Q: What does DFT (PBEsol) give for the aluminum indium arsenide AlIn₅As₆ (Cm)?
A: The lattice constant a is 7.370 Å, the lattice constant b is 12.77 Å, the lattice constant c is 7.375 Å, the density is 5.332 g/cm³, the mean distance to the nearest neighbour is 2.561 Å and the β of the conventional cell is 109.4 °.

Task: estimate the DFT (PBEsol) result for a vanadium-for-W substitution in NbWCo₄ intermetallic (F-43m) (1 of 4 replaced).
Answer: lattice constant a 6.589 Å, mean distance from the doped site to its 16 nearest neighbours 2.752 Å and change in volume per atom -0.527 %

Task: estimate the r²SCAN+D3(BJ) result for a Sb-for-Se substitution (site 2 of 3) in tin platinum selenide SnPt₂Se₆ (P-3m1) (Sb doping level: 4.17%).
Answer: lattice constant a 3.778 Å, lattice constant c 16.36 Å, mean distance from the doped site to its 3 nearest neighbours 2.861 Å and change in volume per atom -1.268 %

Task: estimate the DFT (PBE) result for La substituting for Mg (site 2 of 3) in Mg3Zn5O8 (Imm2) (1 in 6).
Answer: lattice constant a 6.724 Å, lattice constant b 7.930 Å, lattice constant c 8.087 Å, mean distance from the doped site to its 4 nearest neighbours 2.275 Å and change in volume per atom 4.751 %

Q: What does r2SCAN meta-GGA give for a Zn-for-Al substitution in B32 lithium aluminide (Zn doping level: 3.12%)?
A: The lattice constant a is 6.315 Å, the mean distance from the doped site to its 8 nearest neighbours is 2.661 Å and the change in volume per atom is -0.647 %.

Q: What does PBE+D3(BJ) give for platinum disulfide (PtS₂) (P-3m1)?
A: The lattice constant a is 3.579 Å, the lattice constant c is 4.675 Å, the density is 8.301 g/cm³, the mean distance to the nearest neighbour is 2.392 Å and the mean spacing of the layers is 4.675 Å.
Experimentally, it has a = 3.543, c = 5.039 Å (diffraction) and a density of 7.66 g/cm³ (298 K).

Task: estimate the r2SCAN meta-GGA result for the strontium zirconium tin oxide Sr₂ZrSnO₆ (I4/m).
Answer: lattice constant a 5.742 Å, lattice constant c 8.277 Å, density 5.855 g/cm³, mean distance to the nearest neighbour 2.174 Å and mean distance from Sr to its 8 nearest neighbours 2.747 Å

Q: What does r2SCAN meta-GGA give for InGa2PAs2 (Cm)?
A: The lattice constant a is 7.047 Å, the lattice constant b is 12.14 Å, the lattice constant c is 4.058 Å, the density is 5.088 g/cm³, the mean distance to the nearest neighbour is 2.424 Å and the mean distance from As to its 4 nearest neighbours is 2.507 Å.